Crystal & Symmetry & Functional & Remark & Result & expt. \\
\hline
A15 Ta3Sn & - & SG4 & - & atomic volume 18.3 Å^3/atom & volume 18.36 Å³/atom (diffraction) \\
Au2GaAl2 & Cmc2_1, No. 36 & PBEsol & without LO-TO splitting & highest phonon wavenumber at q = 0 (without LO–TO splitting) 299 cm-1 & - \\